Hf3Ti5N4 (Amm2)
functional: PET-OMat-S (machine-learned potential)
shear modulus (VRH average): 117.6 GPa
isotropic Young's modulus in the Voigt–Reuss–Hill (VRH) scheme: 292.9 GPa
ω_max(Γ) of the simulation cell: 591.8 cm^-1

Ta3NbN4 (Cmm2)
functional: GGA-PBE
bulk modulus B: 331 GPa

Ta3B2, slab model of the (100) surface, ~9 Å thick, outermost Ta replaced by V
functional: GGA-PBE
D(E) averaged from about 0.2 eV below to about 0.2 eV above EF: 0.644 states/eV per atom

CdI2, substitutional S on the I site in a sheet, in-plane strain εxx = εyy = +1%, 7.14% S
functional: GGA-PBEsol
VBM depth below vacuum: 6.33 eV

monoclinic Pt3TiSi3Ge (Pm, no. 6)
functional: GGA-PBEsol
mean bond length at the Pt site for 10-fold coordination: 2.697 angstrom

4H-SnSe2, 2D form, 3 layers thick
functional: HSE06@PBE
calculated bandgap: 1.07 eV
measured: bulk SnSe2 (CdI2 type, P-3m1): band gap = 1.03 eV (single crystal, 77 K, indirect, forbidden transitions, phonon energy ignored, optical absorption edge)

PdNi5 (C2/m), (100) surface, 11.3 Å film
functional: GGA-PBEsol
work function: 4.69 eV

BaAg2Ga (R-3m), (11-20) surface, 4.6 Å film
functional: GGA-PBEsol
surface energy: 0.71 J/m^2

B2 ScAl (Pm-3m), Ta substituting for Sc, 1 in 16
functional: GGA-PBEsol
D(E) averaged from about 0.4 eV below to about 0.4 eV above EF: 0.561 states/eV per atom

alpha-cristobalite SiO2
functional: PET-MAD-S 1.6 (machine-learned potential)
volume per atom: 14.4 Å³/atom
measured: volume = 14.27 Å³/atom (diffraction)

hexagonal HfB2, substitutional vanadium on the Hf site, 1/8 substitution
functional: optB88-vdW
remark: doubtful: it includes the strain energy of another functional's geometry
energy of substitution: 1.59 eV

Rh, slab model of the (0001) surface, ~11 Å thick, outermost Rh replaced by Pd
functional: GGA-PBEsol
work function: 5.24 eV

monoclinic PdTa2S6 (C2/m, no. 12), 2D form, 2 layers thick
functional: PBE+D3(BJ)
work function: 5.54 eV

orthorhombic Ni2PI (Pmn21, no. 31)
functional: GGA-PBE
a-axis lattice constant: 3.493 angstrom
b lattice parameter: 6.847 angstrom
unit-cell parameter c: 6.236 angstrom
mass per unit volume: 6.129 g/cm^3
average nearest-neighbor distance: 2.308 angstrom
shortest interatomic distance: 2.206 angstrom

trigonal Ga4N2PAs (P3m1, no. 156), substitutional Cd on the Ga site (next to 4 N), dopant: Cd, 6.25%
functional: optB86b-vdW
remark: doubtful
D(E) averaged from about 0.4 eV below to about 0.4 eV above EF: 0.082 states/eV per atom

GaInLi3, slab model of the (11-20) surface, ca. 9 Å thick
functional: GGA-PBE
D(E) averaged from about 0.2 eV below to about 0.2 eV above EF: 0.304 states/eV per atom

C15 Pt2Na (Fd-3m, no. 227), neutral Pt vacancy, supercell of 24 atoms, under platinum-rich conditions
functional: rSCAN
remark: doubtful: it includes the strain energy of another functional's geometry
E_form: 1.79 eV

cubic YB6 (Pm-3m, no. 221), neutral interstitial B, supercell of 28 atoms, under yttrium-rich conditions
functional: r²SCAN
E_form: 4.38 eV

hexagonal SnCu3 (P63/mmc, no. 194), (0001) slab, 10.8-Å-thick slab
functional: r²SCAN+D3(BJ)
D(E) averaged from about 0.2 eV below to about 0.2 eV above EF: 0.382 states/eV per atom

rhombohedral GaAlLu2O6 (R3, no. 146)
functional: PBE+D3(BJ)
remark: doubtful: it includes the strain energy of another functional's geometry
enthalpy of formation: -2.98 eV atom⁻¹

Si2GeSn (P3m1), (11-20) surface, 6.1 Å film, hydrogen-capped
functional: r²SCAN
VBM depth below vacuum: 5.18 eV

monoclinic Mo3SeS5 (Cm, no. 8)
functional: LDA
orientationally averaged effective hole mass (harmonic average): 0.679 m_e

NaBiS2 (Fdd2)
functional: GGA-PBE
volume per atom: 24.5 Å³/atom

trigonal Ga6N5As (P3m1, no. 156)
functional: PET-MAD-S 1.6 (machine-learned potential)
bulk modulus B: 154 GPa

tetragonal ZrGeO4 (I-4m2, no. 119)
functional: HSE06@PBE
calculated bandgap: 4.34 eV

Pt, (111) slab, 11.5-Å-thick slab
functional: MEAM (force field)
surface energy: 1.71 J/m^2
measured: Pt (Fm-3m): mean surface energy = 2.28 J/m² (polycrystal)

cubic Fe2CoO4 (Fd-3m, no. 227), substitutional Cr on the Co site, dopant: Cr, 25%
functional: GGA-PBEsol
remark: doubtful: differences from other cells or methods may come from unequal k-meshes, smearings or other settings
total spin magnetic moment of the cell: 13.2 Bohr magnetons

hexagonal W2TaN3 (P-62c, no. 190), (10-10) slab, 13.0-Å-thick slab
functional: GGA-PBEsol
D(E) averaged from about 0.2 eV below to about 0.2 eV above EF: 0.515 states/eV per atom

trigonal SiGe (P3m1, no. 156), neutral H interstitial, supercell of 32 atoms, under germanium-rich conditions
functional: rSCAN
remark: doubtful: it includes the strain energy of another functional's geometry
E_form: 1.77 eV

Si2Sb3AsO14 (P3)
functional: SevenNet-0 (machine-learned potential)
volume per atom: 14.8 Å³/atom

Os2BeSi, slab model of the (110) surface, about 8 Å thick, orientation given in the ordered crystal's axes, with germanium in place of the outermost beryllium
functional: GGA-PBEsol
work function: 4.88 eV

SnPtS2Se2 (Pm), I substituting for Se (next to 1 Pt and 2 Sn), 1 in 8
functional: PBE+D3(BJ)
calculated largest Eg near the Fermi energy: 0.239 eV
calculated electronic gap between occupied and empty levels: 0.000 eV